Calculated properties

C6Cl4S6Os2 in C2/m, under an applied pressure of 2 GPa by r²SCAN+rVV10 → lattice constant a 12.34 Å, lattice constant b 8.243 Å, lattice constant c 8.317 Å, density 3.130 g/cm³, mean distance to the nearest neighbour 1.769 Å, mean distance from the Os site to its 3 nearest neighbours 1.866 Å
SrO2 in I4/mmm by HSE06 → lattice constant a 3.547 Å, lattice constant c 6.706 Å, density 4.709 g/cm³, mean distance to the nearest neighbour 1.855 Å, shortest distance from O to its first shell of neighbours 1.476 Å, longest distance from O to its first shell of neighbours 1.476 Å [expt.: a = 3.54, c = 6.55 Å (C11, CaC2 type), density 4.78 g/cm³ (tetragonal, 298 K)]
Tl3WO3F3 in R3 by HSE06 → lattice constant a 6.444 Å, lattice constant c 16.27 Å, density 7.680 g/cm³, mean distance to the nearest neighbour 2.183 Å, shortest distance from Tl to its first shell of neighbours 2.729 Å, longest distance from Tl to its first shell of neighbours 2.901 Å
BiSbSeTe2 in C2, under an applied pressure of 2 GPa by PBEsol (remark: doubtful: the k-mesh, or the interpolation on it, may be too coarse) → lattice constant a 10.17 Å, lattice constant b 7.682 Å, lattice constant c 7.550 Å, density 7.866 g/cm³, mean distance to the nearest neighbour 2.850 Å, shortest distance from Te to its first shell of neighbours 2.920 Å
ZrHfCu in P4/nmm by r2SCAN → lattice constant a 3.181 Å, lattice constant c 11.19 Å, density 9.776 g/cm³, mean distance to the nearest neighbour 2.827 Å, shortest distance from Cu to another atom 2.798 Å
ordered Cd2PdGa0.5Al0.5 in P-6m2, -1.2% (0001) biaxial strain by r2SCAN → lattice constant a 4.348 Å, lattice constant c 8.899 Å, density 8.653 g/cm³, mean distance to the nearest neighbour 2.689 Å, shortest distance from Pd to its first shell of neighbours 2.510 Å, longest distance from Pd to its first shell of neighbours 2.946 Å
In6WO12 in R-3, +3.6% uniaxial strain along [0001] by r2SCAN → lattice constant a 9.430 Å, lattice constant c 9.296 Å, density 7.410 g/cm³, mean distance to the nearest neighbour 2.019 Å, shortest distance from In to its first shell of neighbours 2.066 Å, longest distance from In to its first shell of neighbours 2.336 Å [expt.: unstrained In6WO12 (R-3): a = 9.494, c = 8.952 Å]
In2Al4As5Sb in P3m1 by HSE06 → lattice constant a 4.160 Å, lattice constant c 20.57 Å, density 4.493 g/cm³, mean distance to the nearest neighbour 2.509 Å, shortest distance from As to its first shell of neighbours 2.458 Å, longest distance from As to its first shell of neighbours 2.646 Å
Li2O (dilithium oxide) in Pnma by r2SCAN → lattice constant a 5.044 Å, lattice constant b 3.096 Å, lattice constant c 5.821 Å, density 2.183 g/cm³, mean distance to the nearest neighbour 1.943 Å [expt.: Li2O (Fm-3m): density 2 g/cm³ (293 K)]
NaGaTe2 in P-4m2, +0.5% (001) biaxial strain by HSE06 → lattice constant a 4.310 Å, lattice constant c 7.435 Å, density 4.183 g/cm³, mean distance to the nearest neighbour 2.755 Å, shortest distance from Te to its first shell of neighbours 2.654 Å, longest distance from Te to its first shell of neighbours 2.654 Å
WMoRu5Ag in Amm2, +0.8% (001) biaxial strain by r2SCAN → lattice constant a 4.418 Å, lattice constant b 5.580 Å, lattice constant c 9.419 Å, density 12.77 g/cm³, mean distance to the nearest neighbour 2.681 Å, shortest distance from Ru to its first shell of neighbours 2.637 Å
ZrSn2S4Se2 in C2/m, -1.5% (001) biaxial strain by HSE06+D3 → lattice constant a 18.95 Å, lattice constant b 3.640 Å, lattice constant c 6.248 Å, density 4.740 g/cm³, mean distance to the nearest neighbour 2.577 Å, shortest distance from S to its first shell of neighbours 2.547 Å
Cr3B4 in Immm, under an applied pressure of 12 GPa by r2SCAN → lattice constant a 2.862 Å, lattice constant b 2.896 Å, lattice constant c 12.84 Å, density 6.216 g/cm³, mean distance to the nearest neighbour 1.898 Å, shortest distance from B to its first shell of neighbours 1.705 Å [expt.: Cr3B4 (D7b, orthorhombic, Immm) at ambient pressure: density 5.8 g/cm³ (calculated from the unit cell); Cr3B4 (Immm): a = 2.949, b = 2.992 Å (powder, X-ray diffraction, on the paper's own axes)]
HfSnS4 in C2/m, -3% (100) biaxial strain by HSE06+D3 → lattice constant a 13.71 Å, lattice constant b 3.513 Å, lattice constant c 6.160 Å, density 5.287 g/cm³, mean distance to the nearest neighbour 2.511 Å, shortest distance from Sn to its first shell of neighbours 2.513 Å
Pd2AgCu3 in P4/mmm by r2SCAN → lattice constant a 3.022 Å, lattice constant c 8.917 Å, density 10.42 g/cm³, mean distance to the nearest neighbour 2.586 Å
rambergite (manganous sulfide), ferromagnetic alignment by PBEsol → lattice constant a 3.936 Å, lattice constant c 6.337 Å, density 3.398 g/cm³, mean distance to the nearest neighbour 2.397 Å [expt.: MnS (wurtzite, P63mc): a = 3.985, c = 6.45 Å (298 K), density 3.248 g/cm³]